First-principles data

| Formula | Symmetry | System | Method | Bulk modulus [GPa] | experiment |
|---|---|---|---|---|---|
| MnAuGe | Cmcm | - | DFT (r2SCAN) | 92 | - |
| YCoC | P4_2/mmc | - | DFT (PBEsol) | 151 | - |
| Zr3CoC | Cmcm | - | DFT (r2SCAN) | 141 | - |
| FeAlBO4 | Pnma | - | r2SCAN+U | 188 | - |
| γ-MoC | P-6m2 | - | DFT (r2SCAN) | 364 | - |
| Na2Mn3O4 | P-3m1 | - | r2SCAN+U | 64 | - |
| CoPdGe | Pnma | - | DFT (PBEsol) | 190 | - |
| K2PdH4 | I4/mmm | - | DFT (r2SCAN) | 16 | - |
| Sr2ZnGe | P2_1/m | - | DFT (r2SCAN) | 34 | - |
| SrLaFeTiSiN3 | P4/nmm | - | DFT (PBEsol) | 140 | - |
| zirconium triselenide | P2_1/m | - | r2SCAN+rVV10 | 38 | - |
| Cs3ReF8 | I4/mmm | - | DFT (r2SCAN) | 32 | - |
| ScSbO4 | I4_1md | - | DFT (r2SCAN) | 192 | - |
| iron(II) molybdate | P-1 | - | r2SCAN+U | 213 | - |
| Sr2RuNbO6 | P63/mmc | - | DFT (r2SCAN) | 168 | - |
| Nd2Fe3CoSi4 | C222 | - | DFT (r2SCAN) | 109 | - |
| Mn2CrO6 | P4_2/mnm | - | r2SCAN+U | 252 | - |
| AuAl | Pnma | spin-paired calculation | DFT (r2SCAN) | 116 | - |
| Mn3Ir | Cmcm | - | DFT (r2SCAN) | 139 | - |
| Ca2La2Cu3O8 | I4/mmm | - | r2SCAN+U | 142 | - |
| ZrNb3Mn8 | P-4m2 | - | DFT (r2SCAN) | 98 | - |
| Cs2NiCoO4 | C2 | - | r2SCAN+U | 55 | - |
| fergusonite lanthanum niobate | C2/c | - | DFT (r2SCAN) | 102 | bulk modulus 111 GPa (high-pressure study to 3.3 GPa) |
| PdH | Fm-3m | - | r2SCAN+rVV10 | 196 | bulk modulus 159 GPa (X-ray diffraction to 100 GPa) |
| Co2Pd16Ge9 | Amm2 | - | DFT (r2SCAN) | 159 | - |
| ScHf2B2 | P4/mbm | - | DFT (r2SCAN) | 152 | - |
| Ti2CrAl5 | P4/mmm | - | DFT (r2SCAN) | 111 | - |
| MnCu4Ga | P-3m1 | - | DFT (r2SCAN) | 125 | - |
| MgFeAs | P4/nmm | - | DFT (PBEsol) | 109 | - |
| Mg2Mn3Si | C2 | - | DFT (r2SCAN) | 66 | - |
| Nb3GaC | Cmcm | - | DFT (r2SCAN) | 209 | - |
| VCr3Al2 | P-3m1 | - | DFT (r2SCAN) | 123 | - |